Mn2FePtNi12 in Pmmm; DFT-PBEsol; net spin moment 1.04 μB per atom
RuSi (ruthenium monosilicide) in #216; DFT-r2SCAN; cell volume per atom 18.4 Å³/atom
MnFe2Pd3 in P4/mmm, +1.5% shear strain between [001] and [100]; WC; net spin moment 1.83 μB per atom
1T-platinum diselenide in #164, biaxially strained by +3% in the (0001) plane, cell otherwise fixed; PBE+D3(BJ); density of states N(E) averaged over approximately EF ± 0.2 eV 0.255 states/eV per atom; strain energy 26.22 meV per atom; average in-plane stress (tensile positive) 6.636 GPa
MnFe2PdAs8 in #10; DFT-PBE; cell volume per atom 16.3 Å³/atom
PbHfS3 in #221; DFT (LDA); cell volume per atom 23.0 Å³/atom; vs measured: PbHfS3 (Pnma): volume = 23.40 Å³/atom (diffraction)
TiNbN2 in #12; PET-OMAD-S (machine-learned potential); cell volume per atom 9.9 Å³/atom
awaruite (Ni3Fe); DFT (LDA); net spin moment 1.15 μB per atom; vs measured: saturation moment per atom = 1.183 μB (magnetic induction)
Sr2ZrSnO6 in I4/m, on the lattice of Sr2ZrPbO6; DFT-PBEsol; average nearest-neighbor distance 2.204 angstrom; average distance from the Sn site to its 6 nearest neighbors 2.091 angstrom
AlRuO3 in #221; MACE-MPA-0 (machine-learned potential) (remark: not the ground state); frequency of the lowest Γ-point optical mode (negative values denote imaginary frequencies) -334.1 1/cm
Os2Hg2O7 pyrochlore; DFT-PBE; density of states N(E) averaged over approximately EF ± 0.4 eV 0.560 states/eV per atom
NbMo in #166; MACE-MPA-0 (machine-learned potential); frequency of the lowest Γ-point optical mode (negative values denote imaginary frequencies) 144.0 1/cm
Mg3ZnO4 in #123; PET-OMAD-S (machine-learned potential); G_VRH 113.1 GPa; aggregate Young's modulus Y (VRH) 278.2 GPa; elastic stiffness c11 336.1 GPa; elastic stiffness c12 61.60 GPa; elastic stiffness c13 114.7 GPa; elastic stiffness c33 290.9 GPa
LaHf2TaO8 in #82, same cell size and shape as LuHf2TaO8; DFT-r2SCAN; hole effective mass mh* harmonically averaged over directions 2.223 m0
Li2PbGeS4 in #82; revPBE (remark: doubtful: it includes the strain energy of another functional's geometry); ΔHf -0.72 eV atom⁻¹
beta-tetraphosphorus pentasulfide, +1.5% uniaxial deformation along [001]; PET-OMAD-S+D3(BJ) (machine-learned potential); cell volume per atom 19.7 Å³/atom; vs measured: unstrained P4S5 (P21/m): volume = 23.20 Å³/atom (diffraction)
TaWMo2Se8 in #25; GFN1-xTB (tight binding); density of states N(E) averaged over approximately EF ± 0.4 eV 0.310 states/eV per atom
T-yttrium niobate, P = 5 GPa; rev-vdW-DF2; computed band gap Eg 3.82 eV; vs measured: YNbO4 (monoclinic fergusonite, C2/c) at ambient pressure: band gap = 4.56 eV (powder, 300 K, diffuse reflectance)
NiSi (nickel monosilicide) in #225; vdW-DF2; cell volume per atom 14.6 Å³/atom; vs measured: NiSi (Pnma): volume = 12.10 Å³/atom (diffraction)
GeSiN2O in #9; B3LYP; computed minimum direct band gap 5.792 eV
SiSSe in #156; PET-OMat-S+D3(BJ) (machine-learned potential); G_VRH 25.52 GPa; aggregate Young's modulus Y (VRH) 65.55 GPa; elastic stiffness c11 158.9 GPa; elastic stiffness c12 42.27 GPa; elastic stiffness c13 24.32 GPa; elastic stiffness c33 45.19 GPa
YTaO4 (yttrium tantalate) in #4; DFT-PBE; hole effective mass mh* harmonically averaged over directions 1.868 m0
TiV3O8 in #10, -0.75% (001) biaxial strain; CHGNet 0.3.0 (machine-learned potential); strain energy 0.639 meV per atom; average in-plane stress (tensile positive) -1.305 GPa
zinc-blende SiGe; PET-OMAD-S (machine-learned potential) (remark: without LO-TO splitting); highest Γ-point phonon frequency 403 1/cm; vs measured: Si0.5Ge0.5 (diamond-type random alloy, Fd-3m): highest zone-centre phonon = 490 cm⁻¹ (film, 300 K, Raman scattering)
TiCrAlC in #187, ordered, space group P3m1, 0% unlike pairs; MACE-MPA-0 (machine-learned potential); vt (polycrystal) 4.729 km s⁻¹; ΘD (elastic) 673.2 K
AgNiGaF6 in #163; PBE+U; highest spin magnetic moment among all atomic sites 1.850 μ_B
FeNi2O4 in #227, -1.5% (001) biaxial strain; SevenNet-0 (machine-learned potential); cell volume per atom 10.4 Å³/atom
K2MgNiF6 in Fm-3m, at 5 GPa; DFT-PBE; cell volume per atom 12.6 Å³/atom
Cu3Si in Fm-3m; DFT-PBE; computed band gap Eg 0.00 eV
MnPSe3 in R-3, at 4 GPa; rev-vdW-DF2; computed band gap Eg 0.45 eV; vs measured: MnPSe3 (R-3) at ambient pressure: optical gap = 2.27 eV (at an unstated temperature, by optical absorption)
PdNi2 in P-3m1; DFT-PBE; net spin moment 0.55 μB per atom
KScNb2O6 in #38; rVV10; density of states N(E) averaged over approximately EF ± 0.2 eV 0.340 states/eV per atom